CsAgBr<sub>2</sub> (R-3m, no. 166); DFT-LDA; E<sub>f</sub> -1.40 eV per atom
HgP<sub>2</sub> (Pna2<sub>1</sub>, no. 33), uniaxial strain ε = -0.75% along [001]; r²SCAN+D4+SOC; elastic strain energy 0.275 meV/atom; stress along the uniaxial loading direction (positive for tension) -0.521 GPa
ScAg<sub>4</sub>Al (F-43m, no. 216), same cell size and shape as ScCu<sub>4</sub>Al; HSE; theoretical bandgap 0.00 eV
Mo<sub>4</sub>CuPt<sub>3</sub> (Amm2, no. 38); HSE03+SOC; theoretical bandgap 0.00 eV
Mg2ZrPt3 (P4/mmm); optB86b-vdW (remark: doubtful); N(E) within ~0.2 eV of E<sub>F</sub> 0.487 states/eV per atom
CSi<sub>9</sub> (Imm2, no. 44); DFT-LDA; average volume per atom 17.4 Å³/atom
YNi<sub>3</sub>Cu<sub>2</sub> (P6/mmm, no. 191), (0001) in-plane biaxial strain of -0.75%; HSE (remark: without LO-TO splitting); ω<sub>max</sub>(Γ) 301 1/cm
La<sub>3</sub>ZnIn<sub>2</sub> (P4/mmm, no. 123); HSE (remark: without LO-TO splitting); ω<sub>max</sub>(Γ) 116 1/cm
antiperovskite Sr<sub>3</sub>NSb (Pm-3m, no. 221), -3% equibiaxial strain in (001), other strain components zero; r²SCAN; theoretical bandgap 0.28 eV [measured: unstrained Sr3NSb (Pm-3m): band gap = 1.15 eV (powder, diffuse reflectance)]
H3SBr (R3m); BEEF-vdW (remark: doubtful: it relaxed to a cell whose proportions differ from the given one's by over 8%); theoretical bandgap 4.48 eV
KCoO<sub>2</sub> (P4/nmm, no. 129), (001) in-plane biaxial strain of -1%; B3LYP (remark: not the ground state); average volume per atom 14.7 Å³/atom [measured: unstrained KCoO2 (P4/nmm): volume = 14.36 Å³/atom (diffraction)]
RbZnSb (P6<sub>3</sub>/mmc, no. 194); GGA-PBEsol; electron effective mass 0.05 m0
Ti<sub>3</sub>AlC (Pm-3m, no. 221), uniaxial strain ε = +0.75% along [110]; HSE; lowest zone-center optical phonon frequency (negative if imaginary) 215.4 1/cm
YZr2NbO8 (I-4); SevenNet-0+D3(BJ) (machine-learned potential); average volume per atom 11.9 Å³/atom
TaNi<sub>5</sub> (Cmmm, no. 65), (001) in-plane biaxial strain of -1.5%; EAM (force field); elastic strain energy 4.341 meV/atom; mean in-plane stress (negative in compression) -4.114 GPa
ReFePt (P3m1, no. 156); PET-OMat-S (machine-learned potential) (remark: not the ground state; without LO-TO splitting); ω<sub>max</sub>(Γ) 234 1/cm